Calculated properties

* ZnPS3 (C2/m), sheet, N = 2 layers: GLLB-SC theoretical energy gap 3.67 eV [measured: bulk ZnPS3 (C2/m): band gap 3.5 eV]
* alpha-Sn(001) surface (Fd-3m), d_slab = 8.3 Å, hydrogen termination: revPBE conduction band minimum below the vacuum level 4.22 eV